DFT results

LDA predicts that KNa$_{2}$BN$_{2}$ in #139 has a ρ$_{calc}$ of 2.391 g/cm3, a nearest-neighbor distance averaged over all atoms of 1.949 Å, an a-axis lattice constant of 4.102 Å, a cell length c of 10.23 Å and an average nearest-neighbor distance at the 4-coordinate Na site of 2.384 Å. As measured, it has a = 4.236, c = 10.301 Å (X-ray powder diffraction). PBEsol predicts that intermetallic Fe$_{2}$CoPd in #123 has an E$_{f}$ of 0.06 eV per atom. r2SCAN+D3(BJ) predicts that the hafnium nitride Hf$_{4}$N$_{3}$ in #139 (+1% (001) biaxial strain) has an atomic volume of 13.3 A^3/atom. PBE0@PBE predicts that 3R-molybdenum disulfide has a computed band gap of 1.89 eV. PBEsol predicts that LiMgN in P42/mmc has an average high-frequency dielectric constant of 5.105, a static refractive index n(0) averaged over directions of 2.259 and a linear birefringence (e-ray index minus o-ray index) of -0.025. GFN1-xTB (tight binding) predicts that CuPt-ordered GaAlAs2 in R3m (-0.75% uniaxial strain along [0001]) has a total energy per atom referenced to zero strain of 0.373 meV per atom and a stress along the uniaxial loading direction (positive for tension) of -0.704 GPa. HSE03 gives cubic lanthanum aluminate (+2% biaxial strain in (111), no Poisson relaxation) a computed band gap of 4.43 eV. When unstrained LaAlO3 (amorphous) is measured, the band gap is 5.6 eV. PBEsol predicts that WSi2C3 in P3m1 has an E$_{f}$ of 0.13 eV per atom. GFN1-xTB (tight binding) predicts that zincblende copper(I) bromide (uniaxial [111] strain of +1%) (remark: without LO-TO splitting) has a highest Γ-point phonon frequency of 168 cm^-1. As measured, unstrained CuBr (F-43m) has a highest zone-centre phonon of 135 cm⁻¹ (77 K, inelastic neutron scattering). PBE predicts that HfSi$_{5}$N$_{8}$ in #6 has a conduction-band effective mass of 0.91 m₀. PBE predicts that Rh (rhodium) has a DOS within ~0.2 eV of E$_{F}$ of 1.364 states/eV per atom, a mean Fermi velocity ⟨v$_{F}$⟩ of 5.876 10⁵ m/s, a Hill-averaged shear modulus G$_{H}$ of 155.5 GPa, a Hill-averaged Young's modulus of 388.4 GPa, an elastic constant C$_{11}$ of 414.0 GPa and an elastic constant C$_{12}$ of 179.4 GPa. When Rh (Fm-3m) is measured, the shear modulus is 150 GPa (fcc, 293 K), the Young's modulus is 379 GPa (fcc), the C11 is 413 GPa (fcc, 300 K) and the C12 is 194 GPa (single crystal). rev-vdW-DF2 gives the tin tungsten oxide SnWO$_{5}$ in #51 (-0.8% (001) biaxial strain) an atomic volume of 14.9 A^3/atom. PBEsol gives SbMnO$_{3}$ in #194 an atomic volume of 12.7 A^3/atom. r2SCAN gives AcBr$_{3}$ (actinium bromide) in #176 a lowest q = 0 optical phonon frequency ν$_{opt}$ (minus sign if imaginary) of 57.17 cm^-1, an average high-frequency dielectric constant of 3.683, a static refractive index n(0) averaged over directions of 1.919 and a linear birefringence (e-ray index minus o-ray index) of 0.072. SevenNet-l3i5 (machine-learned potential) predicts that ZnO (zinc oxide) in #186 has a Hill-averaged shear modulus G$_{H}$ of 39.39 GPa, a Hill-averaged Young's modulus of 107.7 GPa, an elastic constant C$_{11}$ of 190.9 GPa, an elastic constant C$_{12}$ of 118.5 GPa, an elastic constant C$_{13}$ of 94.43 GPa and an elastic constant C$_{33}$ of 213.9 GPa. In the lab, ZnO (wurtzite, P63mc) shows a Young's modulus of 124 GPa (Voigt average from measured single-crystal stiffnesses). In the lab, ZnO (zincite, P63mc) shows a shear modulus of 44.2 GPa (polycrystal, 298 K, 99% dense, ultrasonic interferometry). PET-MAD-S 1.6+D3(BJ) (machine-learned potential) predicts that BiScSeTe$_{2}$ in #160 (remark: without LO-TO splitting) has a highest Γ-point phonon frequency of 241 cm^-1.